crystal	symmetry	system	experiment	method	remark	calculated VBM–CBM gap [eV]
Mg4AuTl intermetallic	I422, #97	-	-	HSE06 hybrid DFT	-	0.00
CdHgS2	P3m1	-	-	DFT-LDA	doubtful: the gap is so narrow that the bands may be crossed or inverted	0.11
SrCuSb	P-6m2	-	-	DFT (PBEsol)	-	0.00
F4 Sb1 Tl1	C2, #5	lattice parameters set to TlAsF4 values	-	r2SCAN meta-GGA	-	4.20
ZnSe (zinc selenide)	-	(110) in-plane biaxial strain of +2%, no out-of-plane cell relaxation	unstrained ZnSe (F-43m): band gap = 2.58 eV (298 K, direct)	DFT-LDA	-	1.05
Pd5Ag3 intermetallic	Cmmm, #65	+1.6% axial strain in the [010] direction	-	HSE06 hybrid DFT	-	0.00
ordered Cd0.25Zn0.75S	Amm2, #38	-	Cd0.25Zn0.75S (alloy, P63mc): band gap = 3.2 eV (film, optical absorption)	WC	-	1.52
Al3 Cu1 Sb2 Te2	P-4m2, #115	-	-	HISS	-	1.96
HP3-SiS2	-	shear strain of +2.25% between the [110] and [001] directions	-	DFT (PBEsol)	-	2.90
As1 Hg1 I3 Zn2	Pm, #6	-	-	HSE06 hybrid DFT	-	1.59
Ca2AlF8 (calcium aluminum fluoride)	C2/m, #12	shear strain of +3% between the [100] and [010] directions	-	DFT (PBEsol)	-	0.00
Ba3OSe2	P-3m1	on the lattice of Ba3OS2	-	HSE06 hybrid DFT	-	2.63
ordered MgS0.25Se0.5Te0.25	P-4m2, #115	-	-	PBE0	-	3.53
MoP2 (molybdenum phosphide)	Cmc2_1, #36	(100) in-plane biaxial strain of +2%, no out-of-plane cell relaxation	unstrained MoP2 (orthorhombic Cmc21): band gap = 0 eV (metallic, no gap)	HSE06 hybrid DFT	-	0.00
Ti3Pt	Pm-3n	+2% biaxial strain in the (111) plane	unstrained Ti3Pt (Pm-3n): band gap = 0 eV (a metal, no gap)	HSEsol+SOC	-	0.00
KNbO3	R-3	-	-	PBEsol+DMFT	-	4.99
Ti3Ru intermetallic	Immm, #71	(001)-plane biaxial strain: -2%	-	HSE06 hybrid DFT	-	0.00
AgCuGa2Se4 (silver copper gallium selenide)	I-42m, #121	lattice parameters set to AgCuAl2Se4 values	-	HSE06 hybrid DFT	-	0.90
beta-Ge3N4	P6_3/m, #176	-	-	GW (G0W0@r2SCAN)	-	4.11
Mg3Zn4Te7 (magnesium zinc telluride)	R3m, #160	-	-	HSE06 hybrid DFT	-	2.31
CoGa2 intermetallic	P4/mmm, #123	(110)-plane biaxial strain: +1%	-	HSE06 hybrid DFT	-	0.00
ordered Ba0.5Sr0.5CuAs	P-3m1, #164	lattice parameters set to BaSrPt2As2 values	-	HSE06 hybrid DFT	-	0.00
ordered MgIn1.5Al0.5O4	R-3m, #166	lattice parameters set to Cd2In3AlO8 values	-	evGW0@PBEsol	-	3.45
TiAu4	I4/m	+0.75% uniaxial strain along [100]	-	WC	-	0.00